Simulation summary

formula & space group & functional & theoretical E_gap [eV] & expt. \\
\hline
CuGeP2 & I-42d, No. 122 & WC & 0.00 & - \\
SiSbTe3 & P21/m, No. 11 & rVV10 & 0.00 & SiSbTe3 (R-3): band gap = 0.6 eV (powder, optical absorption edge) \\